HSE06 predicts that MgLiVO4 (No. 63) (at p = 2.5 GPa) has a cell volume per atom of 10.5 Å^3/atom. Measurements on MgLiVO4 (Cmcm) at ambient pressure find a volume of 10.80 Å³/atom (293 K, diffraction).
r2SCAN gives CsKPdBr4 (No. 119) a cell volume per atom of 39.3 Å^3/atom.
r²SCAN+D3(BJ)+SOC predicts that ordered In0.5Ga0.5Sb (No. 115) has a cell volume per atom of 31.5 Å^3/atom.
optB88-vdW gives Ca2IrPt3 (No. 166) a cell volume per atom of 18.8 Å^3/atom.
GFN1-xTB (tight binding) predicts that ordered Sn0.25Si0.75 (No. 44) (+1.6% [001] uniaxial strain) has a cell volume per atom of 24.3 Å^3/atom.
SCAN+rVV10 gives YCuGa2Al4 (No. 123) a cell volume per atom of 17.4 Å^3/atom.
PBEsol gives Hf3NbPdIn (No. 6) a cell volume per atom of 19.2 Å^3/atom.
r²SCAN-L gives Hf3Zn2Sn (P4/mmm) a cell volume per atom of 19.1 Å^3/atom.
MACE-MPA-0+D3(BJ) (machine-learned potential) predicts that SrCaCd4O6 (C2) has a cell volume per atom of 13.9 Å^3/atom.
r2SCAN gives ZrPdSi2 (No. 166) a cell volume per atom of 16.2 Å^3/atom.
r2SCAN predicts that AgZnAsSe4 (No. 82) has a cell volume per atom of 24.8 Å^3/atom.
MACE-MPA-0 (machine-learned potential) gives Sr2Pt2Ga (No. 12) a cell volume per atom of 24.1 Å^3/atom.
PET-OMAD-S+D3(BJ) (machine-learned potential) predicts that ordered BeHg2Te0.5Se2.5 (No. 8) (-4.5% biaxial strain parallel to (001)) has a cell volume per atom of 22.7 Å^3/atom.
rev-vdW-DF2 gives VRh3 (No. 221) (-0.75% [111] uniaxial strain) a cell volume per atom of 13.5 Å^3/atom. Experiment gives unstrained VRh3 (Pm-3m) a volume of 13.55 Å³/atom (diffraction).
WC predicts that ordered Mg0.5Cd0.25Zn0.25Te (No. 115) (+1% biaxial strain parallel to (110)) has a cell volume per atom of 32.9 Å^3/atom.
LDA predicts that ordered Ga0.75Al0.25P0.5As0.5 (No. 160) has a cell volume per atom of 21.0 Å^3/atom.
PET-OMat-S (machine-learned potential) predicts that L12 TiCo3 (Pm-3m) (-2.4% biaxial strain in the (110) plane) has a cell volume per atom of 11.1 Å^3/atom. Experiment gives unstrained TiCo3 (Pm-3m) a volume of 11.38 Å³/atom (diffraction).
HSE06+D3 gives CdI2-type HfSe2 a cell volume per atom of 25.5 Å^3/atom.
LDA gives RbMgBi (No. 129) (-2.25% biaxial strain parallel to (110)) a cell volume per atom of 32.2 Å^3/atom.
PBEsol gives Y6WO12 (No. 148) a cell volume per atom of 13.3 Å^3/atom. In the lab, Y6WO12 (R-3) shows a volume of 13.45 Å³/atom (diffraction).
r²SCAN+D3(BJ) predicts that C2CdN2S2 (No. 14) has a cell volume per atom of 18.2 Å^3/atom.
BEEF-vdW gives InSbSe3 (No. 8) a cell volume per atom of 29.1 Å^3/atom.
HSE12s gives NbZrCGe (No. 187) a cell volume per atom of 15.1 Å^3/atom.
HSE06 gives Ga2AlAs3 (No. 156) (+1.2% biaxial strain parallel to (0001)) a cell volume per atom of 23.4 Å^3/atom.
PBEsol predicts that ordered Hg0.4Zn0.6S0.2Se0.8 (No. 160) has a cell volume per atom of 24.1 Å^3/atom.
WC predicts that AlGaSe3 (No. 9) has a cell volume per atom of 27.5 Å^3/atom.
PET-OMat-S+D3(BJ) (machine-learned potential) gives Li2BaTe2 (No. 164) a cell volume per atom of 30.0 Å^3/atom.
rev-vdW-DF2 predicts that MgCoGe (P4/nmm) has a cell volume per atom of 15.4 Å^3/atom.
r2SCAN predicts that NaCl-type NaBr has a cell volume per atom of 26.4 Å^3/atom. When NaBr (Fm-3m) is measured, the volume is 26.64 Å³/atom (diffraction).
rMS-RPBEl gives La6LuScO2 (Fm-3m) (+1% biaxial strain in the (001) plane) a cell volume per atom of 27.5 Å^3/atom.
PBEsol predicts that CdP2 (Pna21) (-1% uniaxial strain along [010]) has a cell volume per atom of 22.7 Å^3/atom. As measured, unstrained CdP2 (Pna21) has a volume of 23.07 Å³/atom (diffraction).
WC gives Mg2Ta2Ti (No. 139) a cell volume per atom of 18.5 Å^3/atom.